Computed values

* Ag16TiGe7O24 [P1]: HSE06 calculated band gap 1.64 eV
* Sr2Zn2In(110) surface [C2/c]: r2SCAN work function 2.01 eV
* germanium disulfide [C2/c]: r²SCAN+rVV10 volume 23.3 Å³/atom; vs observed: GeS2 (I-42d): volume 22.88 Å³/atom (diffraction)
* MgZnTeSe [I212121]: r²SCAN+rVV10 volume 27.3 Å³/atom
* La5N4F(001) surface [Immm]: r2SCAN surface energy 0.76 J/m2
* copper tantalum telluride [I-42m]: HSE06 calculated band gap 0.63 eV
* Pt9Ag17As(0001) surface [R3m]: r2SCAN surface energy 0.97 J/m2
* MgP2(100) surface [Pna2_1]: the study of adsorption in HSE06+D4 (starting from r²SCAN+rVV10's structures) adsorption energy of CO by HSE06+D4 -0.51 eV